Simulation summary

Task: estimate the GGA-PBE result for W3MoO12 [P4] (remark: doubtful).
Answer: CBM effective mass 0.24 mₑ

Q: What does HSE give for a sheet of Mo2SeTe3 (-0.5% uniaxial strain along a shortest lattice vector) (remark: doubtful)?
A: The VBM depth below vacuum is 5.47 eV.

Q: What does DFT-LDA give for KBiO2 [P4mm, No. 99]?
A: The CBM effective mass is 0.25 mₑ.

Q: What does HSE06@PBE give for Ge2Sb2Se5 [P-3m1, No. 164]?
A: The calculated VBM–CBM gap is 0.45 eV.

Q: What does Stillinger-Weber (force field) give for CdZn3S3Se [R3m, No. 160] (+2% biaxial strain in the (0001) plane)?
A: The strain energy per atom is 7.378 meV/atom and the average in-plane stress (tensile positive) is 2.591 GPa.

Task: estimate the PET-OMat-S (machine-learned potential) result for Hf2Zr2NbN5 [I4/mmm, No. 139] (+1% biaxial strain in the (110) plane).
Answer: strain energy per atom 4.165 meV/atom and average in-plane stress (tensile positive) 5.522 GPa

Q: What does r²SCAN give for NaLiNb2O6 [R3, No. 146]?
A: The cell length a is 5.327 Å, the c is 13.87 Å, the density is 4.555 g cm⁻³ and the average nearest-neighbor distance is 1.951 Å.

Task: estimate the GGA-PBE result for a sheet of Bi2As2SeTe2S3 (on the lattice of Bi2Sb2SeTe2S3).
Answer: average nearest-neighbor distance 2.647 Å, separation of the outermost nuclei along the surface normal 7.235 Å and average distance from the As site to its first coordination shell 2.749 Å

Task: estimate the PET-OMat-S (machine-learned potential) result for PtNi3GeSi3 [Pm, No. 6] (remark: without LO-TO splitting).
Answer: top zone-centre optical mode 386 cm-1

Task: estimate the GGA-PBEsol result for MgCd4S4Se [R3m, No. 160].
Answer: hole effective mass (harmonic mean over directions) 0.359 mₑ

Task: estimate the GGA-PBEsol result for HFeSe2 [Pnnm, No. 58] (+0.8% biaxial strain in the (001) plane).
Answer: net magnetic moment μ 0.21 μB per atom

Q: What does optB88-vdW give for TaNbS5 [Amm2, No. 38] (at 3 GPa)?
A: The volume is 23.9 Å^3/atom.

Measurements on CoFe (CuZn type, Pm-3m) find an ordered moment of 3 μB (for Fe, ordered state).
Task: estimate the GGA-PBE result for CoFe [P-6m2, No. 187].
Answer: electronic DOS in a window of about ±0.2 eV centered on the Fermi energy 1.498 states/eV per atom, average Fermi velocity 2.254 10⁵ m/s, spin polarization near the Fermi level -68.97 % and largest on-site spin moment 2.450 Bohr magnetons

Task: estimate the PET-OMAD-S (machine-learned potential) result for HfW [Pm-3m, No. 221] (+1.6% biaxial strain in the (110) plane).
Answer: lowest q = 0 optical phonon frequency ν_opt (minus sign if imaginary) 157.6 cm-1

Q: What does MACE-MPA-0 (machine-learned potential) give for In5P4Sb [I-4, No. 82] (remark: without LO-TO splitting)?
A: The top zone-centre optical mode is 315 cm-1.

Task: estimate the GGA-PBEsol result for Rh3Pb2Se2 [R-3m, No. 166] (at 4 GPa).
Answer: volume 18.7 Å^3/atom

Task: estimate the GGA-PBEsol result for TiHfCN [P4/mmm, No. 123].
Answer: lowest q = 0 optical phonon frequency ν_opt (minus sign if imaginary) 224.0 cm-1

Task: estimate the GGA-PBE result for PbSi2Ge3 [C222, No. 21] (+1.5% biaxial strain in the (010) plane).
Answer: calculated VBM–CBM gap 0.00 eV

Task: estimate the MS2 result for InB3N3As [Pmm2, No. 25] (remark: doubtful).
Answer: hole effective mass (harmonic mean over directions) 0.510 mₑ

Task: estimate the MACE-MPA-0 (machine-learned potential) result for ZnFe2S4 [Fd-3m, No. 227].
Answer: volume 16.1 Å^3/atom

Task: estimate the DFT-LDA result for YScAlN3 [P3m1, No. 156].
Answer: incompressibility 215 GPa

Task: estimate the PET-OMat-S (machine-learned potential) result for NiCuBC [Amm2, No. 38].
Answer: lowest q = 0 optical phonon frequency ν_opt (minus sign if imaginary) 135.2 cm-1

Task: estimate the GGA-PBEsol result for LuGa2AlO6 [Cm, No. 8].
Answer: density 6.387 g cm⁻³, average nearest-neighbor distance 1.859 Å, cell length a 12.56 Å, unit-cell parameter b 3.138 Å, c 5.917 Å and conventional unit cell angle β 102.9 °

Q: What does r²SCAN give for lithium trisulfide [Cmc21, No. 36] (remark: doubtful)?
A: The unit-cell parameter b is 7.877 Å.

Q: What does DFT-LDA give for CdN2 [I4/mmm, No. 139]?
A: The hole effective mass (harmonic mean over directions) is 3.797 mₑ.

Task: estimate the TPSS result for Sr3ZrTi2O9 [P4/mmm].
Answer: calculated VBM–CBM gap 1.96 eV

Task: estimate the PBE+D3(BJ) result for WSeTe [P3m1, No. 156] (at 2 GPa).
Answer: volume 21.3 Å^3/atom

In experiments on Cl (Cmce) at ambient pressure, the volume is 29.12 Å³/atom (160 K, diffraction).
Task: estimate the DFT-LDA result for chlorine [Fmmm, No. 69] (at 2 GPa).
Answer: volume 19.8 Å^3/atom

Q: What does GGA-PBEsol give for Ag2SnF6 [P-31m]?
A: The volume is 15.6 Å^3/atom.

Task: estimate the GGA-PBEsol result for rubidium hexafluoroarsenate [R-3, No. 148] (remark: doubtful).
Answer: hole effective mass (harmonic mean over directions) 7.809 mₑ

Task: estimate the PW91 result for magnesium germanium nitride [R3m, No. 160].
Answer: lowest q = 0 optical phonon frequency ν_opt (minus sign if imaginary) 154.4 cm-1

Task: estimate the SevenNet-0 (machine-learned potential) result for CdGa5P4 [R3m].
Answer: single-crystal elastic constant C44 18.27 GPa, Hill-averaged Poisson ratio 0.332, polycrystalline longitudinal sound velocity 4.386 km s⁻¹, v_t (polycrystal) 2.201 km s⁻¹ and Θ_D (elastic) 261.7 K